First-principles data

Within MACE-MPA-0 (machine-learned potential), ordered KTe₀.₅S₁.₅ in Cc is found to have an atomic volume of 33 Å³ per atom. In experiments on KTe0.5S1.5 (P21/c), the volume is 31.75 Å³/atom (293 K, diffraction). BaWSe₄ in I4₁/amd was studied in SCAN+rVV10, where its calculated lowest direct bandgap equals 1.248 eV. Within HSE06, MgV2O6 in C2/m (-0.8% biaxial strain in the (010) plane) is found to have a frequency of the lowest Γ-point optical mode (negative values denote imaginary frequencies) of 87.57 cm^-1. Within r²SCAN, AlNbO4 in P2/c is found to have an ε(0) of 22. Experiment gives AlNbO4 (C2/m) a static permittivity of 12 (ceramic, microwave frequency). Within HISS+SOC, Hf₂ZrTiSe₈ in P3m1 is found to have a calculated lowest direct bandgap of 1.072 eV. Mg₂CdZnO₄ in R-3m (under an applied pressure of 15 GPa) was studied in PBEsol (remark: without LO-TO splitting), where its highest phonon wavenumber at q = 0 (without LO–TO splitting) equals 657 cm^-1. Cr₂Mn₃Al in P4/mmm (biaxial ε∥ = -1.5%, (001) plane) was studied in MACE-MPA-0 (machine-learned potential), where its atomic volume equals 12 Å³ per atom. CrIn₂SbO₈ in Cmmm was studied in PBEsol, where its ΘD (elastic) equals 515.3 K. Within MACE-MPA-0 (machine-learned potential), V2TaCrNb2C6 in C2 (remark: not the ground state) is found to have a bulk modulus K of 284 GPa. RaSrBr₄ in R-3m (biaxial ε∥ = +3%, (0001) plane) was studied in M08-SO, where its calculated band-gap energy equals 6.3 eV. orthorhombic CsPbBr3 in Pnma (-0.8% uniaxial strain along [001]) was studied in HSE06, where its calculated lowest direct bandgap equals 3.860 eV. Heusler ScCu2In in Fm-3m was studied in r²SCAN, where its atomic volume equals 16 Å³ per atom. As measured, it has a volume of 16.09 Å³/atom (diffraction). TiCoSi in P4/nmm (under an applied pressure of 10 GPa) was studied in PBEsol (remark: without LO-TO splitting), where its highest phonon wavenumber at q = 0 (without LO–TO splitting) equals 462 cm^-1. Ba₂LaNbO₆ in C2/m (uniaxial strain ε = +1% along [100]) was studied in LC-ωPBE, where its atomic volume equals 16 Å³ per atom. As measured, unstrained Ba2LaNbO6 (C2/m) has a volume of 16.10 Å³/atom (diffraction). Within HSE06, Cu₇Ga in Fm-3m (cell parameters taken from Cu₇Si) (remark: doubtful: the k-mesh, or the interpolation on it, may be too coarse) is found to have a mean density of states in a window of roughly ±0.2 eV centred on EF of 0.164 states/eV per atom. AgAuSn₈ in C222 (biaxial ε∥ = -1%, (100) plane) was studied in PET-OMat-S (machine-learned potential), where its energy relative to the unstrained structure equals 0.927 meV/atom and its direction-averaged in-plane stress σip (positive for tension) equals -0.573 GPa. Cu2SiS2Se in Imm2 was studied in PBEsol, where its G_VRH equals 35.65 GPa, its Young's modulus (Voigt–Reuss–Hill average) equals 94.09 GPa, its Hill-averaged Poisson ratio equals 0.320, its longitudinal sound speed in the polycrystalline material equals 5.436 km s⁻¹ and its transverse acoustic velocity vT in polycrystalline form equals 2.798 km s⁻¹. LaRhP in I41md was studied in HSE06 (remark: without LO-TO splitting), where its highest phonon wavenumber at q = 0 (without LO–TO splitting) equals 322 cm^-1. Within TASK, MoVTe₄ in P-6m2 is found to have a net magnetic moment μ of 0.2 μB per atom. Ti3Ni2Ga in P4/mmm was studied in AM05+SOC, where its mean density of states in a window of roughly ±0.2 eV centred on EF equals 1.094 states/eV per atom. ordered Sc₀.₇₅In₀.₂₅N in I4/mmm was studied in r²SCANh, where its calculated lowest direct bandgap equals 1.740 eV. Within PET-OMat-S (machine-learned potential), TiAgZnAl in Pmmm is found to have a frequency of the lowest Γ-point optical mode (negative values denote imaginary frequencies) of 97.42 cm^-1. BeGa2Te3Se in P1 was studied in LDA (remark: doubtful: it includes the strain energy of another functional's geometry), where its heat of formation equals -0.4 eV atom⁻¹. Within HSE06, ZrInAl₂ in P4/mmm is found to have a c33 of 174.5 GPa, a c44 of 49.27 GPa, a Hill-averaged Poisson ratio of 0.296, a longitudinal sound speed in the polycrystalline material of 5.282 km s⁻¹, a transverse acoustic velocity vT in polycrystalline form of 2.845 km s⁻¹ and a ΘD (elastic) of 355.8 K. Mn₃Zn₂Al in Cmmm was studied in PBEsol+DMFT, where its largest persistent d-electron local moment in the paramagnet equals 3.011 μ_B and its largest unscreened (instantaneous) d-shell local moment equals 3.266 μ_B. Within HSE06, Li2AlIrO4 in P2/m (-1% biaxial strain in the (100) plane) is found to have a calculated lowest direct bandgap of 3.699 eV. Within PBEsol, RbRhS₂ in R-3m (remark: without LO-TO splitting) is found to have a highest phonon wavenumber at q = 0 (without LO–TO splitting) of 323 cm^-1. Ba₂SrSO₆ in Fm-3m was studied in PBEsol, where its atomic volume equals 13 Å³ per atom. B₂PAs in P-4m2 was studied in PET-OMat-S (machine-learned potential) (remark: without LO-TO splitting), where its highest phonon wavenumber at q = 0 (without LO–TO splitting) equals 746 cm^-1. Mo₂W₅ in R-3m (cell parameters taken from Ti₂W₅) was studied in HSE06, where its calculated band-gap energy equals 0.0 eV. CuGa₃Bi₂Te₂ in P-4m2 was studied in r²SCAN, where its heat of formation equals -0.2 eV atom⁻¹. Sc₂TiZnN in P4/mmm was studied in PET-OMat-S (machine-learned potential), where its atomic volume equals 16 Å³ per atom.